| Crystal | Space group | Theory | Volume [A^3/atom] | expt. |
|---|---|---|---|---|
| Nb3BeC | Cmcm, no. 63 | r2SCAN | 13.8 | - |
| Mg3AlTe3Br3 | R3, no. 146 | r2SCAN+rVV10 | 33.4 | - |
| Ta4Ni3B2 | P-62m, no. 189 | r2SCAN | 12.7 | - |
| Zr2Ta3Re | P6_3/mmc, no. 194 | r2SCAN | 19.5 | - |
| Sc6Ga2C | Fm-3m | r2SCAN | 19.4 | - |
| InSeS | P21/c | r2SCAN+rVV10 | 25.8 | - |
| Ta5B6 | Cmmm, no. 65 | r2SCAN | 10.6 | volume 10.61 Å³/atom (diffraction) |
| WTe3O12 | R-3, no. 148 | r2SCAN+rVV10 | 12.1 | - |
| TaRu4Al3 | P4/mmm | r2SCAN | 13.9 | - |
| ScZr8Bi | Cmmm, no. 65 | r2SCAN+rVV10 | 23.2 | - |
| Al28Ti3O45 | P321 | r2SCAN | 8.6 | - |
| A15 W3Si | - | r2SCAN | 14.8 | - |
| ZrNbGa2Al4 | P4mm, no. 99 | r2SCAN | 16.5 | - |
| La2ZrO5 | Pnma | r2SCAN | 15.7 | - |
| Be5Zn7P8 | P-4m2, no. 115 | r2SCAN | 16.1 | - |
| W4Cr | I4/mmm, no. 139 | r2SCAN | 15.1 | - |
| LiPt2AlO6 | R3, no. 146 | r2SCAN | 10.0 | - |
| HgZnSnO4 | P4_122, no. 91 | r2SCAN | 13.1 | - |
| Sb4As3 | R-3m, no. 166 | r2SCAN+rVV10 | 26.7 | - |
| ErZrIr6 | P4/mmm, no. 123 | r2SCAN | 15.8 | - |
| Y3NiAl3Si2 | P-62m | r2SCAN | 18.8 | - |
| YHSe | P63/mmc | r2SCAN | 16.7 | - |
| Fe11Co7Al2 | P4/mmm, no. 123 | r2SCAN | 11.5 | - |
| W6RuC7 | P-6, no. 174 | r2SCAN | 10.3 | - |
| Y4HfC9 | I4/mmm, no. 139 | r2SCAN | 13.6 | - |
| PrIr4Ga | Pmma, no. 51 | r2SCAN | 17.5 | - |
| RbC9 | P6/mmm, no. 191 | r2SCAN | 13.8 | - |
| BiMgCdInO6 | R3 | r2SCAN | 12.6 | - |
| CdZnOS | Pca2_1, no. 29 | r2SCAN | 16.8 | - |
| Hf4Ta2AlC5 | P6_3/mmc, no. 194 | r2SCAN | 13.2 | - |
| YCuO3 | Pbcm, no. 57 | r2SCAN+U | 12.1 | - |
| V5CoSi2 | P-4m2, no. 115 | r2SCAN | 12.3 | - |